First-principles data

ordered Si1.25Ge1.75N4 in No. 1 by GGA-PBE → unit-cell parameter a 5.862 Å, unit-cell edge length b 8.069 Å, cell parameter along the c axis 8.092 Å
Zr2CSn MAX phase by GGA-PBEsol → unit-cell parameter a 3.344 Å, cell parameter along the c axis 14.54 Å, calculated density 7.386 g/cm^3, nearest-neighbor distance averaged over all atoms 2.490 Å, shortest nearest-neighbor distance 2.296 Å; vs experiment: a = 3.358, c = 14.57 Å (211 MAX phase), density 7.16 g/cm³ (211 MAX phase, theoretical density from lattice parameters)
tetragonal yttrium oxide chloride in No. 129, substitutional barium on the yttrium site, 1 out of 8 by r2SCAN meta-GGA → unit-cell parameter a 3.878 Å, cell parameter along the c axis 7.260 Å, average distance from the dopant site to its 4 nearest neighbors 2.626 Å, change in average atomic volume 7.691 %
HfGeSi2O8 in I-4m2 by GGA-PBEsol → unit-cell parameter a 6.393 Å, cell parameter along the c axis 5.996 Å, calculated density 5.898 g/cm^3, nearest-neighbor distance averaged over all atoms 1.707 Å, avg. distance from Si to its 4 NNs 1.643 Å
MgZnSi2As4 in No. 82, substitutional gallium on the silicon site (site 1 of 2), Ga doping level: 25% by r2SCAN meta-GGA → unit-cell parameter a 5.726 Å, cell parameter along the c axis 11.10 Å, average distance from the dopant site to its 4 nearest neighbors 2.436 Å, change in average atomic volume 1.314 %
Ge3Si2C in No. 8, substitutional gallium on the germanium site (next to 1 C), 1 out of 18 by GGA-PBEsol → unit-cell parameter a 12.26 Å, unit-cell edge length b 3.558 Å, cell parameter along the c axis 5.284 Å, mean dopant–nearest-neighbour distance 2.045 Å, change in average atomic volume -0.356 %
MnHfO3 in No. 161, substitutional indium on the manganese site, 1 out of 8 by DFT-LDA → unit-cell parameter a 5.308 Å, cell parameter along the c axis 14.19 Å, average distance from the dopant site to its 6 nearest neighbors 2.327 Å, change in average atomic volume 1.805 %
NbW2ReS8 in No. 25, substitutional molybdenum on the tungsten site (site 2 of 2), 1 out of 4 by r²SCAN+D3(BJ) → unit-cell parameter a 3.236 Å, unit-cell edge length b 11.98 Å, cell parameter along the c axis 5.548 Å, average distance from the dopant site to its 6 nearest neighbors 2.412 Å, change in average atomic volume -0.116 %
ordered AlP0.5As0.5 in No. 6 by r2SCAN meta-GGA → unit-cell parameter a 6.829 Å, unit-cell edge length b 3.943 Å, cell parameter along the c axis 9.661 Å
Sr2SnZrO6 in No. 87 by r2SCAN meta-GGA → unit-cell parameter a 5.742 Å, cell parameter along the c axis 8.277 Å, calculated density 5.855 g/cm^3, nearest-neighbor distance averaged over all atoms 2.174 Å, avg. distance from Sr to its 8 NNs 2.748 Å
TiF2Cl2 in No. 65 by PBE+D3(BJ) → unit-cell parameter a 3.906 Å, unit-cell edge length b 15.12 Å, cell parameter along the c axis 3.903 Å, calculated density 2.259 g/cm^3, nearest-neighbor distance averaged over all atoms 2.066 Å, mean nearest-neighbour distance of Cl 2.236 Å
Al4AsSb3 in I-42m, Pb substituting for Al, 25% Pb by r2SCAN meta-GGA → unit-cell parameter a 6.237 Å, cell parameter along the c axis 12.46 Å, average distance from the dopant site to its 4 nearest neighbors 2.952 Å, change in average atomic volume 9.129 %
Li2CoNiO4 in No. 74, substitutional cadmium on the cobalt site, 1 out of 4 by GGA-PBEsol → unit-cell parameter a 5.758 Å, unit-cell edge length b 5.810 Å, cell parameter along the c axis 8.140 Å, average distance from the dopant site to its 6 nearest neighbors 2.206 Å, change in average atomic volume 5.262 %
HfSTe in No. 156, substitutional phosphorus on the sulfur site, 1 out of 9 by r²SCAN+D3(BJ) → unit-cell parameter a 3.768 Å, cell parameter along the c axis 6.403 Å, average distance from the dopant site to its 3 nearest neighbors 2.506 Å, change in average atomic volume -0.496 %
ordered Mg0.5Zn0.5F2 in No. 113 by GGA-PBE → unit-cell parameter a 4.743 Å, cell parameter along the c axis 6.272 Å
MgZn4S5 in R3m, I substituting for S (site 1 of 5), 5% I by DFT-LDA → unit-cell parameter a 3.813 Å, cell parameter along the c axis 47.06 Å, average distance from the dopant site to its 4 nearest neighbors 2.868 Å, change in average atomic volume 2.514 %
SnGeSi in No. 156, substitutional aluminum on the germanium site (next to 3 Ge and 1 Sn), 1 out of 8 by GGA-PBEsol → unit-cell parameter a 4.168 Å, cell parameter along the c axis 10.23 Å, average distance from the dopant site to its 4 nearest neighbors 2.544 Å, change in average atomic volume 0.088 %
Cs2AgInCl6 double perovskite in Fm-3m by GGA-PBE → unit-cell parameter a 10.65 Å, calculated density 3.851 g/cm^3, nearest-neighbor distance averaged over all atoms 2.828 Å, avg. distance from Cs to its 12 NNs 3.768 Å; vs experiment: a = 10.469 Å (213 K, diffraction)
Zr5Al2C3 in No. 12, substitutional nitrogen on the carbon site (site 2 of 2), 1 out of 9 by GGA-PBEsol → unit-cell parameter a 5.708 Å, unit-cell edge length b 3.296 Å, cell parameter along the c axis 17.18 Å, average distance from the dopant site to its 6 nearest neighbors 2.265 Å, change in average atomic volume -0.790 %
Co2HfSi2 in I4/mmm, Sc substituting for Hf, under -1.5% of biaxial strain in the (001) plane (on the ordered crystal's own axes), 1 in 5 by GGA-PBE → unit-cell parameter a 3.680 Å, cell parameter along the c axis 9.709 Å, average distance from the dopant site to its 16 nearest neighbors 2.952 Å, change in average atomic volume 0.090 %
ordered Si0.5Ge0.25Sn0.25 in No. 156 by GGA-PBEsol → unit-cell parameter a 4.061 Å, cell parameter along the c axis 6.723 Å
Hf4C3N in P4/mmm, O substituting for N, under +1.6% of biaxial strain in the (001) plane, 1 in 4 by GGA-PBE → unit-cell parameter a 4.693 Å, cell parameter along the c axis 4.592 Å, average distance from the dopant site to its 6 nearest neighbors 2.392 Å, change in average atomic volume 0.061 %
TaMoN2 in P3m1, C substituting for N (site 2 of 4), 1 in 16 by GGA-PBEsol → unit-cell parameter a 2.878 Å, cell parameter along the c axis 11.44 Å, average distance from the dopant site to its 6 nearest neighbors 2.156 Å, change in average atomic volume 0.240 %
MnNiP in P-62m by DFT-LDA → unit-cell parameter a 5.722 Å, cell parameter along the c axis 3.373 Å